First-principles data

- potassium lutetium sulfide(11-20) slab in R-3m, no. 166, 4.0 Å thick film: r2SCAN ionization potential 5.59 eV
- CuNbO3 in C2/m, (100) surface, 7.6 Å film: HSE06 ionization potential 6.54 eV
- ordered Sn0.5Si0.5O2(110) slab in C222_1, no. 20, 15.4 Å thick film: LDA ionization potential 8.58 eV
- ordered Ge0.25Si0.75(100) slab in Pmn2_1, no. 31, H-capped slab of thickness 7.8 Å: PBE ionization potential 4.88 eV
- wurtzite zinc oxide(10-10) slab, 8.4 Å thick film: LDA+U ionization potential 6.62 eV; vs experiment: ionisation energy = 7.82 eV ((10-10) face)
- ZrO2 in Pca21, (100) surface, 7.9 Å film: HSE06@PBE ionization potential 8.54 eV
- PtSSe in C2/m, sheet, 2 layers: rev-vdW-DF2 ionization potential 5.47 eV
- ordered InP0.5Sb0.5, thin (11-20)-oriented layer, t_film ≈ 9 Å, surface ∥ parent {110}_cubic, outermost Sb → As: HSE06 ionization potential 5.34 eV
- Cd2MgC3N6(010) slab in C2/m, no. 12, 15.5 Å thick film: r2SCAN ionization potential 5.06 eV
- rubidium bromide, thin (001)-oriented layer, ca. 10 Å thick, outermost rubidium exchanged for cesium: PBEsol ionization potential 5.45 eV
- scheelite strontium tungstate(001) slab in I4_1/a, no. 88, 11.8 Å thick film: HSE06@PBE ionization potential 8.39 eV
- α-germanium selenide in Pnma, no. 62, two-dimensional crystal, 3-layer: LDA ionization potential 4.78 eV; vs experiment: GeSe (orthorhombic (GeS-type, Pnma)): ionisation energy = 5.47 eV (photoemission)